{"compound": "bismuth manganite", "space_group": "R3", "method": "DFT (PBE)", "remark": "not the ground state", "volume [Å^3/atom]": 12.7}
{"compound": "Ag2CuSn", "space_group": "Pmn21", "system": "-0.8% biaxial strain in the (100) plane", "method": "DFT (PBEsol)", "longest center-to-vertex distance in the Cu coordination polyhedron [Å]": 2.922, "ε⊥ (normal to the (100) plane) [%]": 0.918}
{"compound": "La2ZnVO6", "space_group": "P4/mmm", "method": "rSCAN", "near-Fermi-level density of states (DOS, window half-width ≈ 0.2 eV) [states/eV per atom]": 0.277, "spin polarization around the Fermi energy [%]": 86.63, "highest spin magnetic moment among all atomic sites [μB]": 1.055}
{"compound": "GaAlAsSb", "space_group": "P3m1", "method": "rSCAN", "volume [Å^3/atom]": 26.1}
{"compound": "LiAuSb", "space_group": "P4/nmm", "method": "DFT (r2SCAN)", "volume [Å^3/atom]": 22.4}
{"compound": "BeAl2O4", "space_group": "Pnma", "method": "DFT (PBE)", "longest center-to-vertex distance in the O coordination polyhedron [Å]": 1.910}
{"compound": "In2GaAlO6", "space_group": "Cm", "system": "under biaxial strain of -3.6% in the (100) plane, other dimensions fixed", "method": "DFT (PBEsol)", "mean biaxial stress (tension positive) [GPa]": -13.95}
{"compound": "ilmenite-type TiMnO3", "method": "hybrid DFT (HSE06)", "remark": "not the ground state", "computed electronic band gap [eV]": 3.09}
{"compound": "Cu3Au-type MnPd3", "method": "r2SCAN+rVV10", "near-Fermi-level density of states (DOS, window half-width ≈ 0.2 eV) [states/eV per atom]": 0.770, "mean magnitude of the group velocity on the Fermi surface [10⁵ m/s]": 4.036, "spin polarization around the Fermi energy [%]": -33.84, "highest spin magnetic moment among all atomic sites [μB]": 4.125, "lab value": "MnPd3 (phase not stated): ordered moment = 4 μB (for Mn, neutron diffraction)"}
{"compound": "fluorite-type cobalt disilicide", "method": "DFT-LDA", "remark": "without LO-TO splitting", "top zone-centre optical mode [1/cm]": 355}
{"compound": "Pt4Ni2Ge2Si", "space_group": "Amm2", "method": "DFT (PBEsol)", "longest center-to-vertex distance in the Si coordination polyhedron [Å]": 2.482}
{"compound": "open-framework silicon (Si24)", "space_group": "Cmcm", "system": "-2.4% [010] uniaxial strain", "method": "DFT (PBE)", "longest center-to-vertex distance in the Si coordination polyhedron [Å]": 2.393, "average strain perpendicular to the loading direction [%]": 0.539}
{"compound": "ScBi2AlO6", "space_group": "R3", "system": "on the lattice of ScBi2FeO6", "method": "DFT (PBE)", "orientationally averaged effective hole mass (harmonic average) [m₀]": 2.529}
{"compound": "Lu4CoGe12", "space_group": "Im-3m", "method": "DFT (PBE)", "total magnetic moment per atom [μB/atom]": 0.07}
{"compound": "CaMgNH", "space_group": "I-4m2", "method": "DFT (PBE)", "me* [m₀]": 0.42}
{"compound": "W2Ta2Se7Te", "space_group": "Pm", "method": "r2SCAN+D3(BJ)", "near-Fermi-level density of states (DOS, window half-width ≈ 0.4 eV) [states/eV per atom]": 0.398}
{"compound": "ZrGeSiO6", "space_group": "P2", "method": "DFT (r2SCAN)", "shortest O–neighbor distance in the first coordination shell [Å]": 1.616, "longest center-to-vertex distance in the O coordination polyhedron [Å]": 1.951}
{"compound": "cubic silver oxide", "system": "-0.8% [110] uniaxial strain", "method": "DFT (PBE)", "D_calc [g/cm3]": 6.916, "mean nearest-neighbour distance [Å]": 2.083, "shortest O–neighbor distance in the first coordination shell [Å]": 2.082, "longest center-to-vertex distance in the O coordination polyhedron [Å]": 2.084, "average strain perpendicular to the loading direction [%]": 0.391, "lab value": "unstrained Ag2O (Pn-3m): density = 7.143 g/cm³"}
{"compound": "Rb2V2Sb2O7", "space_group": "P-3m1", "method": "DFT (r2SCAN)", "highest spin magnetic moment among all atomic sites [μB]": 1.740}
{"compound": "YSc3O6", "space_group": "R3", "system": "+2.4% [0001] uniaxial strain", "method": "LAK", "computed direct gap Eg,dir [eV]": 5.032}
{"compound": "WSTe", "space_group": "R3m", "system": "under biaxial strain of +1% in the (0001) plane", "method": "HSE06@PBE", "computed electronic band gap [eV]": 0.85}
{"compound": "SnGeSe2", "space_group": "R-3m", "method": "DFT (PBEsol)", "D_calc [g/cm3]": 6.105, "mean nearest-neighbour distance [Å]": 2.841, "a [Å]": 4.058, "lattice parameter c [Å]": 19.99, "average distance from the Se site to its 6 nearest neighbors [Å]": 2.876}
{"compound": "ZnSnO2", "space_group": "Pm", "method": "HSE06@PBE", "computed direct gap Eg,dir [eV]": 1.343}
{"compound": "NiFe", "space_group": "Pm-3m", "method": "DFT (PBE)", "remark": "without LO-TO splitting", "top zone-centre optical mode [1/cm]": 200}
{"compound": "HfSTe", "system": "free-standing 2D crystal, biaxially strained in plane by +2.25%", "method": "DFT (r2SCAN)", "E_strain [meV/atom]": 12.88, "mean normal membrane stress (tension positive) [N/m]": 2.334}
{"compound": "Ga", "space_group": "R-3m", "method": "SCAN", "near-Fermi-level density of states (DOS, window half-width ≈ 0.4 eV) [states/eV per atom]": 0.249}
{"compound": "Hf9MnO20", "space_group": "C2/m", "method": "DFT (r2SCAN)", "total magnetic moment per atom [μB/atom]": 0.10}
{"compound": "Hf2TiC3", "space_group": "P2/m", "system": "under biaxial strain of -3.6% in the (001) plane, other dimensions fixed", "method": "DFT (PBEsol)", "mean nearest-neighbour distance [Å]": 2.184, "shortest C–neighbor distance in the first coordination shell [Å]": 2.164, "longest center-to-vertex distance in the C coordination polyhedron [Å]": 2.254}
{"compound": "Hf2Ti2AlN3", "space_group": "P-3m1", "system": "under 16 GPa", "method": "PW91", "near-Fermi-level density of states (DOS, window half-width ≈ 0.4 eV) [states/eV per atom]": 0.259}
{"compound": "Y2Sc3N5", "space_group": "C2/m", "system": "+0.75% biaxial strain in the (001) plane", "method": "DFT (PBEsol)", "a [Å]": 10.41, "b lattice parameter [Å]": 4.690, "lattice parameter c [Å]": 7.331, "D_calc [g/cm3]": 5.036, "mean nearest-neighbour distance [Å]": 2.257, "shortest Y–neighbor distance in the first coordination shell [Å]": 2.313}
{"compound": "InAgO", "space_group": "C2/m", "method": "DFT (PBE)", "remark": "without LO-TO splitting", "top zone-centre optical mode [1/cm]": 493}
{"compound": "Na2GeO3", "space_group": "Cmc21", "method": "DFT (PBE)", "volume [Å^3/atom]": 14.6, "lab value": "volume = 13.78 Å³/atom (diffraction)"}